DFT results

Crystal, Symmetry, Case, Functional, Remark, Result, expt.
wurtzite AlN, -, -, LDA (VWN), -, theoretical smallest direct gap 4.365 eV, "band gap = 6.2 eV (wurtzite, 298 K)"
Fe2PtNi2, #166, -, DFT (LDA), -, net spin moment 1.38 μB/atom, -
PbCd5S3Se3, #8, -, SevenNet-0+D3(BJ) (machine-learned potential), -, lowest Γ-point phonon frequency excluding acoustic modes (imaginary reported as negative) 11.78 cm-1, -
Li2PbHfSe4, #25, at p = 1 GPa, DFT-PBEsol, -, d_max from Se to its first coordination shell 2.856 Å; relative volume variation -2.740 %, -
Mg2SSe, P-4m2, -2% biaxial strain in the (001) plane, DFT-PBEsol, -, unit cell dimension a 4.017 Å; lattice parameter c 5.946 Å; mass per unit volume 2.763 g/cc; average nearest-neighbour interatomic distance 2.478 Å; shortest Se–X distance (X in the first shell) 2.543 Å; d_max from Se to its first coordination shell 2.543 Å, -
rutile NiF2, -, "+1.6% strain along [110], no Poisson relaxation", PET-OMat-S (machine-learned potential), -, total energy per atom referenced to zero strain 1.864 meV per atom; uniaxial stress (tension positive) 3.166 GPa, -
MnCo3PbGe3, #146, -, DFT-PBEsol, -, electronic density of states near the Fermi level (within about 0.2 eV) 0.702 states/eV per atom; spin polarization around the Fermi energy -55.29 %; largest atomic spin magnetic moment 2.094 Bohr magnetons, -
CoCuAl, #74, -, DFT-PBE, -, electronic density of states near the Fermi level (within about 0.2 eV) 0.571 states/eV per atom; spin polarization around the Fermi energy -21.87 %; largest atomic spin magnetic moment 0.981 Bohr magnetons, -
SrBeTiPb2, #129, "(001) biaxial strain, ε = -0.75%", DFT-PBEsol, -, spin polarization around the Fermi energy -12.69 %, -
SiC3, P-4m2, -, PET-OMAD-S (machine-learned potential), -, Hill shear modulus 244.2 GPa; Hill-averaged Young's modulus 563.5 GPa; single-crystal elastic constant C11 618.0 GPa; single-crystal elastic constant C12 7.25 GPa; single-crystal elastic constant C13 132.4 GPa; single-crystal elastic constant C33 685.6 GPa, -
Cs2CuNbSe4, #70, at p = 1.5 GPa, DFT-PBEsol, -, theoretical smallest direct gap 2.032 eV, -
GeSnS2Se2, -, "sheet, -1.2% uniaxial strain along a shortest lattice vector", DFT-PBEsol, -, electron affinity χ 5.52 eV, -
Mn2ReCSn, #123, -, DFT-PBEsol, -, electronic density of states near the Fermi level (within about 0.2 eV) 0.569 states/eV per atom; spin polarization around the Fermi energy -25.26 %; largest atomic spin magnetic moment 1.335 Bohr magnetons, -
Ga2AlPAs2, #119, -, DFT-PBEsol, -, mh* (harmonic average over directions) 0.172 m_e, -
2H-WTe2, -, uniaxial strain ε = +1.5% along [1-100], rVV10, -, total energy per atom referenced to zero strain 2.042 meV per atom; uniaxial stress (tension positive) 1.623 GPa, -
TiTaSi2, P4/mmm, -, DFT-r2SCAN, -, mass per unit volume 7.083 g/cc; average nearest-neighbour interatomic distance 2.552 Å; unit cell dimension a 3.618 Å; lattice parameter c 5.104 Å; ⟨d⟩ from the Ti site to its 6 NNs 2.556 Å, -
glaserite-type K3NaSe2O8, #164, uniaxial strain ε = +1.5% along [1-100], DFT-PBEsol, doubtful, mh* (harmonic average over directions) 6.055 m_e, -
Ta3Ti2C5, #12, -, PET-OMat-S (machine-learned potential), -, V/N 10.9 Å^3/atom, -
Ge6SSe2Te3, #5, "+1% equibiaxial strain in (001), other strain components zero", DFT-PBE, -, average nearest-neighbour interatomic distance 2.668 Å; shortest Ge–X distance (X in the first shell) 2.465 Å; d_max from Ge to its first coordination shell 3.168 Å, -
rutile GeO2, -, uniaxial strain ε = -1% along [001], HSE06@PBE, -, theoretical smallest direct gap 3.578 eV, "unstrained GeO2 (rutile, P42/mnm): band gap = 4.68 eV (10 K, optical absorption)"
Ga2AlP3, #9, uniaxial strain ε = +1.5% along [001], GFN1-xTB (tight binding), -, total energy per atom referenced to zero strain 1.549 meV per atom; uniaxial stress (tension positive) 1.512 GPa, -
Hf2CoCuSn2, #156, -, DFT-PBEsol, -, formation enthalpy -0.45 eV atom⁻¹, -
Zn3SSeTe, P3m1, "+1.5% biaxial strain in the (0001) plane, other dimensions held", PBE+D3(BJ), -, mh* (harmonic average over directions) 0.227 m_e; total energy per atom referenced to zero strain 4.463 meV per atom; mean biaxial stress (tension positive) 2.023 GPa, -
Ta2NbN3, #44, "Imm2 ordering, 42% unlike pairs", DFT-PBE, -, theoretical band gap Eg 0.00 eV, -